* TiCo6Sn3Si3 in P3m1: AM05 density of states within about 0.4 eV of the Fermi level 0.929 states/eV per atom, spin polarisation near the Fermi level -0.04 %, largest spin moment on one atom 0.186 μB
* In₄Ga₂PAs₅ in C2: PBE+D3(BJ) volume 26.3 Å³ per atom
* Sc₂TlBi₃ in P6̄m2: PET-OMat-S (machine-learned potential) lowest optical phonon at the zone centre (negative if imaginary) 42.64 cm⁻¹
* InAl₂BSb₄ in P3m1: PET-OMAD-S (machine-learned potential) (remark: without LO-TO splitting) top optical phonon 514 cm⁻¹
* TiHf₂O₆ in C222: SevenNet-l3i5 (machine-learned potential) (remark: without LO-TO splitting) top optical phonon 960 cm⁻¹
* CdZnAsI in R3m, -1% (0001) biaxial strain: r²SCAN (remark: doubtful: the gap is so narrow that the bands may be crossed or inverted) calculated smallest direct gap 0.081 eV
* GeTaCSn in P3m1, under an applied pressure of 6 GPa: GGA-PBEsol lattice constant a 3.309 Å, lattice constant c 22.66 Å, density 8.910 g/cm³, mean distance to the nearest neighbour 2.261 Å, shortest distance from Ge to its first shell of neighbours 2.594 Å, longest distance from Ge to its first shell of neighbours 3.309 Å
* AgAsO2 in P4mm, on the lattice of AgSbO2: DFT-LDA mean Fermi velocity 2.405 10⁵ m/s
* InGaAsSb in P3m1: PBE+D3 volume 29.0 Å³ per atom
* IrAu in Pm3̄m: rSCAN volume 16.0 Å³ per atom
* Ba2FeTaO6 in P4/mmm: GGA-PBE lattice constant a 4.028 Å, lattice constant c 8.481 Å, density 7.332 g/cm³, mean distance to the nearest neighbour 2.159 Å
* KLiBi₂O₆ in R32, -2% [11̄00] uniaxial strain: HSE06@PBE calculated band gap 0.85 eV
* Ta₂Si₂CGe₃ in Cmm2, under an applied pressure of 8 GPa: DFT-LDA volume 14.5 Å³ per atom
* PbSnCS in R3m: SevenNet-l3i5 (machine-learned potential) (remark: doubtful: it includes the strain energy of another functional's geometry) energy of formation 0.48 eV per atom
* GaAlP2 in P3m1: GGA-PBEsol volume 20.3 Å³ per atom
* GeBiInSe₄, 2D form: HSEsol calculated smallest direct gap 0.910 eV
* rock salt PbTe in Fm3̄m, +2% [001] uniaxial strain: PET-OMAD-S (machine-learned potential) volume 34.1 Å³ per atom [measured: unstrained PbTe (Fm-3m): volume = 33.36 Å³/atom (120 K, diffraction)]
* MoReSe₄ in P6̄m2: rev-vdW-DF2 density 8.008 g/cm³, mean distance to the nearest neighbour 2.537 Å, lattice constant a 3.318 Å, lattice constant c 13.01 Å, mean distance from the Se site to its 3 nearest neighbours 2.537 Å
* YbH2 in Pnma, +1% uniaxial strain along [100]: GGA-PBEsol (remark: 4f levels left out) energy relative to the unstrained cell 0.199 meV/atom, uniaxial stress, positive in tension 0.720 GPa
* rock salt LiCl, under an applied pressure of 3 GPa: RPBE calculated band gap 7.04 eV [measured: LiCl (Fm-3m) at ambient pressure: band gap = 9.4 eV]
* kesterite-type Cu₂HgSnSe₄, -1% (001) biaxial strain: GGA-PBE strain normal to the (001) plane 1.298 %
* defect chalcopyrite CdGa2Te4 in I-4: GGA-PBE volume 33.7 Å³ per atom [measured: volume = 31.32 Å³/atom (diffraction)]
* rutile CoF₂, -1.6% (001) biaxial strain: HSE03 net moment 1.00 μB per atom
* La₂NiSiO₆ in P4/mmm: MACE-MPA-0 (machine-learned potential) (remark: not the ground state) elastic constant C44 104.7 GPa, Poisson's ratio (Hill average) 0.260, longitudinal speed of sound in a polycrystal 7.017 km/s, transverse speed of sound in a polycrystal 3.998 km/s, elastic Debye temperature 588.5 K